Simulation summary

1. Hf2Co3Al (R-3m): MS-B86bl formation energy -0.45 eV/atom
2. rhombohedral As3 B1 In6 P4 (R3m, No. 160): PET-OMat-S (machine-learned potential) (remark: without LO-TO splitting) highest zone-center phonon 587 cm-1
3. tetragonal Cr2 Pt3 (I4/mmm, No. 139): PBEsol+SOC density of states within about 0.2 eV of the Fermi level 0.996 states/eV per atom, largest spin moment on one atom 0.344 μB, largest orbital moment on one atom, in size 0.006 μB
4. In4Sb3Bi (Amm2): PET-MAD-S 1.6 (machine-learned potential) volume 35.8 Å³/atom
5. LuPt (Cmcm): hybrid DFT (HSE06) volume 21.2 Å³/atom
6. tetragonal Co1 Fe1 Si4 (I422, No. 97): r2SCAN-L density of states within about 0.4 eV of the Fermi level 0.550 states/eV per atom
7. hexagonal In1 La1 O3 (P6₃/mmc, No. 194): r2SCAN+D3(BJ) volume 15.6 Å³/atom [measured: In1 La1 O3 (Pnma): volume = 13.97 Å³/atom (295 K, diffraction)]
8. trigonal Ba2 O3 Sr1 (P-3m1, No. 164): DFT (LDA) electron effective mass 0.49 m_e